Calculations on cubic strontium fluoride with r²SCAN+D3(BJ) yield a volume of 16 Å³ per atom. Experimentally, it has a volume of 15.54 Å³/atom (diffraction). With PBE+U, we obtain for CsMn2P6O18 (P-1) a magnetic moment of 0.3 μB per atom. Calculations on GaB4P5 (Cm, no. 8) with HSE06@PBE yield a theoretical smallest direct gap of 1.309 eV. With rev-vdW-DF2, we obtain for W3NbS4Te4 (Pm, no. 6) ((010) in-plane biaxial strain of -1.2%) a density of states within about 0.4 eV of the Fermi level of 0.348 states/eV per atom. With DFT (PBEsol), we obtain for Li2MnCoP2 (P-4m2, no. 115) ((001) in-plane biaxial strain of -0.5%) a lowest optical phonon at the zone centre (negative if imaginary) of 232.9 cm⁻¹. Calculations on wurtzite MgTe (P63mc) (+1% biaxial strain in the (0001) plane) with DFT (PBE) yield a theoretical band gap of 2.3 eV. As measured, unstrained MgTe (β, wurtzite, P63mc) has a band gap of 3.49 eV (direct). With DFT (PBE), we obtain for Ga2NP (P3m1, no. 156) an elastic constant C33 of 234.6 GPa and an elastic constant C44 of 50.91 GPa. With PBE0, we obtain for SiGe (Ama2, no. 40) (-1.6% uniaxial strain parallel to [100]) a theoretical smallest direct gap of 1.574 eV. With DFT (PBEsol), we obtain for calcium lanthanum sulfide (I-42d, no. 122) ((001) in-plane biaxial strain of +2%) a theoretical band gap of 2.0 eV. In experiments on unstrained CaLa2S4 (Th3P4 type, I-43d), the band gap is 2.7 eV (powder). Calculations on PdNiAg2 (Pmmm, no. 47) (FM spin arrangement) with rSCAN yield a largest spin moment on one atom of 0.595 μB. Calculations on Y6AuCd (Pm-3, no. 200) (at 6 GPa) with PW91 yield a density of states within about 0.2 eV of the Fermi level of 1.400 states/eV per atom. With DFT (PBE), we obtain for MnFeCo3Ni3 (Pmmm, no. 47) (remark: doubtful) a formation energy of 0.0 eV per atom. With AM05, we obtain for Na2CuBr3 (P-3m1, no. 164) an electron effective mass of 0.28 electron masses. With MACE-MPA-0 (machine-learned potential), we obtain for Nb2TiVO8 (Cm, no. 8) (-1.5% uniaxial strain parallel to [010]) a volume of 13 Å³ per atom. With DFT (PBE), we obtain for α-lithium oxide (+3.6% biaxial strain parallel to (001), zero out-of-plane strain) a mean distance to the nearest neighbour of 2.052 Å, a shortest distance from Li to its first shell of neighbours of 2.052 Å and a longest distance from Li to its first shell of neighbours of 2.052 Å. Calculations on niobium arsenide (Fm-3m, no. 225) with DFT (PBE) yield a volume of 18 Å³ per atom. Experiment gives NbAs (I41md) a volume of 17.39 Å³/atom (diffraction). Calculations on Cd2STe (R3m, no. 160) (at 1 GPa) with DFT (PBEsol) yield a volume of 29 Å³ per atom. With r2SCAN meta-GGA, we obtain for triiron silicide (Pm-3m, no. 221) (in the Fe3Ge lattice) a magnetic moment of 2.0 μB per atom. In experiments on unstrained Fe3Si (Fm-3m), the saturation moment per atom is 1.2 μB (saturation magnetization). Calculations on NaFeS2 (P41212, no. 92) with DFT (PBEsol) yield a density of 2.822 g/cm³, a mean distance to the nearest neighbour of 2.319 Å, a lattice constant a of 6.061 Å, a lattice constant c of 9.159 Å and a mean distance from the S site to its 2 nearest neighbours of 2.172 Å. With GFN1-xTB (tight binding), we obtain for B4N3P (P-6m2, no. 187) (remark: doubtful: it relaxed to a cell whose proportions differ from the given one's by over 8%; without LO-TO splitting) a highest zone-center phonon of 1801 cm⁻¹. With PET-OMat-S (machine-learned potential), we obtain for rock-salt titanium carbide (Fm-3m, no. 225) (remark: without LO-TO splitting) a highest zone-center phonon of 467 cm⁻¹. With DFT-LDA, we obtain for Mg3ZnO4 (Pm-3m, no. 221) a shear modulus (Hill average) of 121.1 GPa, a Young's modulus (Hill average) of 292.7 GPa, an energy relative to the P4/mmm structure of -2.14 meV/atom, a Poisson's ratio (Hill average) of 0.209 and a longitudinal speed of sound in a polycrystal of 8.494 km/s. Calculations on HfTi3Si4 (P21/m) (-2.25% uniaxial strain along [100]) with MACE-MPA-0 (machine-learned potential) yield an energy relative to the unstrained cell of 6.359 meV/atom and a uniaxial stress, positive in tension of -5.886 GPa. Calculations on Lu2Ni12P7 (P-6, no. 174) with DFT (PBE) yield a lattice constant a of 9.001 Å and a lattice constant c of 3.649 Å.